When Lu2O3 (Ia-3) is measured, the band gap is 5.8 eV (cubic). PBE0 predicts that Lu2O3 (space group Ia-3, #206) has a theoretical band gap of 6.03 eV.

PBE0 gives beta-FeSO4 a theoretical band gap of 4.87 eV.

HSEsol gives CrC6O6 (space group Pnma, #62) a theoretical direct band gap of 5.05 eV.

When Ni2TiIn (Fm-3m) is measured, a = 6.098 Å (X-ray diffraction). revTPSS gives Heusler Ni2TiIn an a-axis length of 6.032 Å.

HSEsol predicts that Na2SiO3 (space group Cmc21, #36) has a theoretical band gap of 5.72 eV.

When TlAgTe2 (I-4m2) is measured, the volume is 29.23 Å³/atom (diffraction). MS2 gives TlAgTe2 (space group I-4m2, #119) a volume per atom of 27.6 Å3/atom.

When MnS2 (Pa-3) is measured, the ordered moment is 5 μB (for Mn, 4.2 K). r2SCAN+D4 predicts that hauerite (MnS2) (space group Pa-3, #205) has a local spin moment on Mn of 4.25 Bohr magnetons.

As measured, YAl2 (Fd-3m) has a C11 of 171 GPa. DFT-r2SCAN gives cubic Laves phase YAl2 a G_iso of 68.7 GPa, an aggregate Young's modulus of 163 GPa, a stiffness matrix element C11 of 190 GPa, a stiffness matrix element C33 of 190 GPa, a stiffness matrix element C44 of 63.1 GPa and a stiffness matrix element C66 of 63.1 GPa.

BLYP predicts that YAuGe (space group P63mc, #186) has an enthalpy of formation of -0.82 eV/atom.

r2SCAN+rVV10, corrected for spin-orbit coupling gives LaAu (space group Pnma) an enthalpy of formation of -0.89 eV/atom.

Measurements on BaTiO3 (Pm-3m) find a volume of 13.14 Å³/atom (298 K, diffraction). PBE+D3 predicts that cubic BaTiO3 (space group Pm-3m, #221) has a volume per atom of 12.7 Å3/atom.

In experiments on CaH2 (Pnma), a = 5.97, b = 3.602, c = 6.834 Å (150 K, diffraction, on the paper's own axes). DFT-r2SCAN predicts that cotunnite-type CaH2 (space group Pnma) has an a-axis length of 5.882 Å and a lattice parameter b of 3.554 Å.

Experimentally, Ba2BiInSe5 (Cmc21) has a = 4.328, b = 19.117, c = 13.181 Å (293 K, diffraction, on the paper's own axes). BLYP predicts that Ba2BiInSe5 (space group Cmc21, #36) has an a-axis length of 4.445 Å, a lattice parameter b of 19.976 Å and a c of 13.746 Å.

Experiment gives SnSe2 (P-3m1) a volume of 25.73 Å³/atom (diffraction). DFT (LDA) predicts that 1T-SnSe2 (space group P-3m1, #164) has a volume per atom of 24.6 Å3/atom.

Experiment gives FeCl2 (R-3m) a formation enthalpy of -82.05 kcal/mol, or -1.186 eV/atom. PBE0 gives lawrencite (FeCl2) (space group R-3m) an enthalpy of formation of -1.32 eV/atom.

Experimentally, SrCl2 (Fm-3m) has a C44 of 9.72 GPa (195 K, ultrasonic pulse echo). r2SCAN+rVV10 predicts that cubic SrCl2 has a stiffness matrix element C33 of 77.4 GPa, a stiffness matrix element C44 of 10.4 GPa and a stiffness matrix element C66 of 10.4 GPa.

r2SCAN+D4 gives cubic perovskite SrGeO3 a G_iso of 139 GPa, an aggregate Young's modulus of 337 GPa, an isotropic Poisson's ratio of 0.214, a stiffness matrix element C11 of 339 GPa, a stiffness matrix element C12 of 125 GPa and a stiffness matrix element C13 of 125 GPa.

Experiment gives CeRu4Sb12 (Im-3) a bulk modulus of 96.6 GPa (filled skutterudite, single crystal, 4.2 K, ultrasonic phase comparison). BLYP predicts that skutterudite CeRu4Sb12 has a bulk modulus of 76 GPa.

SCAN predicts that Bi2ZnB2O7 (space group Pba2, #32) has a bulk modulus of 107 GPa.

r2SCAN+rVV10 gives Na2CdGe2S6 (space group Cc) a cohesive energy E_coh of 3.55 eV/atom.

In experiments on Sc2O3 (Ia-3), the band gap is 6.0 eV (cubic). PBE0 predicts that cubic Sc2O3 (space group Ia-3, #206) has a theoretical direct band gap of 6.47 eV.

Experiment gives ZrMo2 (Fd-3m) a formation enthalpy of -17.4 kJ/mol (powder, high-temperature direct synthesis calorimetry). r2SCAN+D4 gives ZrMo2 Laves phase an enthalpy of formation of -0.12 eV/atom.

Experiment gives LiH (Fm-3m) a static permittivity of 13.2 (298 K, lithium-6 isotope). DFT-r2SCAN predicts that B1 LiH has a static relative permittivity of 12.8.

Measurements on PtS (P42/mmc) find a volume of 18.36 Å³/atom (diffraction). revPBE predicts that cooperite (PtS) has a volume per atom of 19.4 Å3/atom.

In experiments on GaAs (F-43m), the formation enthalpy is -17.7 kcal/mol (298 K). HSEsol gives zinc-blende GaAs (space group F-43m, #216) an enthalpy of formation of -0.45 eV/atom.

vdW-DF3-opt2 gives Ta5Ge3 (space group I4/mcm, #140) a volume per atom of 16.5 Å3/atom.

LAK gives sperrylite (PtAs2) a stiffness matrix element C33 of 300 GPa, a stiffness matrix element C44 of 74.6 GPa and a stiffness matrix element C66 of 74.6 GPa.

revPBE+D3 predicts that strontium hexaferrite (SrFe12O19) (remark: D3 may have made this false) has an enthalpy of formation of -1.34 eV/atom.

In the lab, KVO3 (Pbcm) shows a volume of 15.87 Å³/atom (diffraction). DFT-PBEsol gives KVO3 (space group Pbcm, #57) a volume per atom of 15.6 Å3/atom.

As measured, Ba6SbB3S12 (P21/c) has a volume of 25.59 Å³/atom (293 K, diffraction). rev-vdW-DF2 gives Ba6SbB3S12 (space group P21/c) a volume per atom of 25.2 Å3/atom.

As measured, SrO2 (I4/mmm) has a volume of 13.76 Å³/atom (diffraction). revPBE+D3 gives SrO2 (space group I4/mmm) a volume per atom of 14.2 Å3/atom.

When ZnAs2 (P21/c) is measured, a = 9.287, b = 7.691, c = 8.01 Å (X-ray diffraction, on the paper's own axes). DFT (LDA) predicts that monoclinic ZnAs2 has an a-axis length of 9.123 Å, a lattice parameter b of 7.575 Å, a c of 7.898 Å and a lattice parameter β of 102.52 degrees.